First-principles data

formula  space group  case  theory  remark  result  experimental value
ordered Mg$_{0.5}$Zn$_{0.5}$I$_{2}$  P2/m  -  PBE+D3(BJ)  -  low-frequency dielectric constant 12  -
Pb$_{3}$Si$_{3}$C$_{4}$Ge$_{2}$  P3m1  -  PET-OMat-S (machine-learned potential)  doubtful: it includes the strain energy of another functional's geometry  ΔE$_{f}$ 0.7 eV atom⁻¹  -
ordered Sn$_{0.5}$Ge$_{0.5}$Se  Pm  strained +1.2% in shear between [001] and [010]  PBEsol0  doubtful: the step to a band edge, which was taken from another method's bands, may not hold here  theoretical smallest direct gap 1.013 eV  -
cubic CsPbF$_{3}$  Pm$\bar{3}$m  +1.5% (001) biaxial strain, out-of-plane dimension fixed  HSE06@PBE  -  theoretical band gap 4.1 eV  -
BiScO3  R3c  -  HSE06  -  theoretical band gap 4.2 eV  -
MgBi$_{2}$SnO$_{6}$  Cm  -  r²SCAN  -  conduction-band effective mass 0.63 m₀  -
Ti6NbN7  R-3m  -1.5% uniaxial strain along [0001]  PET-MAD-S 1.6 (machine-learned potential)  -  average volume per atom 10 A^3/atom  -
Mg$_{2}$Ni$_{2}$Sn  P4/mbm  -  SevenNet-0 (machine-learned potential)  -  average volume per atom 17 A^3/atom  -
RbK5Br6  C2/m, monoclinic  -  GGA-PBEsol  -  conduction-band effective mass 0.37 m₀  -
bcc Fe  Im$\bar{3}$m  -  LDA  -  C$_{11}$ 367.9 GPa; C$_{12}$ 202.9 GPa; C$_{44}$ 148.7 GPa; ν$_{VRH}$ 0.302; longitudinal sound velocity v$_{l}$ (polycrystalline) 6.839 km s⁻¹; aggregate shear-wave velocity V$_{S}$ 3.639 km s⁻¹  C11 234 GPa (single crystal, 300 K), C12 141 GPa (α, single crystal), C44 116 GPa (α (ferrite), single crystal), Poisson's ratio 0.293 (293 K, soft), longitudinal speed of sound 5.81 km/s (polycrystal, 300 K), transverse speed of sound 3225 m/s, or 3.225 km/s (polycrystal, soft iron)
EuPd$_{2}$Ge$_{2}$  P4/nmm  -1.5% (110) biaxial strain  GGA-PBE  -  lattice parameter a 4.381 Å; cell parameter along the c axis 10.13 Å; density 8.719 g cm⁻³; avg. NN distance r$_{NN}$ 2.664 Å; minimum first-shell coordination distance d$_{min}$ of Eu 3.268 Å; d$_{max}$ from Eu to its first coordination shell 3.407 Å  -
LaPbAlTiO$_{6}$  P4$_{2}$/mmc  -  GGA-PBEsol  -  direction-averaged hole mass m$_{h}$ (harmonic mean) 0.862 m₀  -
Hg2ZnN2  I4/mmm  -  GGA-PBEsol  -  density 10.73 g cm⁻³; avg. NN distance r$_{NN}$ 2.086 Å; lattice parameter a 3.434 Å; cell parameter along the c axis 12.98 Å; average Hg-site bond length (5 nearest neighbors) 2.470 Å  -
W3MoS8  Imm2  +3% shear strain between [001] and [010]  PBE+D3(BJ)  -  E(ε) − E(0) 1.022 meV/atom; τ 0.605 GPa  -
Li$_{2}$Ag$_{4}$ZnPb  R$\bar{3}$m  -  GGA-PBE  -  DOS within ~0.2 eV of E$_{F}$ 0.276 states/eV per atom  -
Ga$_{3}$AlP$_{2}$Sb$_{2}$  Pmm2  -  AM05  doubtful: it includes the strain energy of another functional's geometry  ΔE$_{f}$ -0.2 eV atom⁻¹  -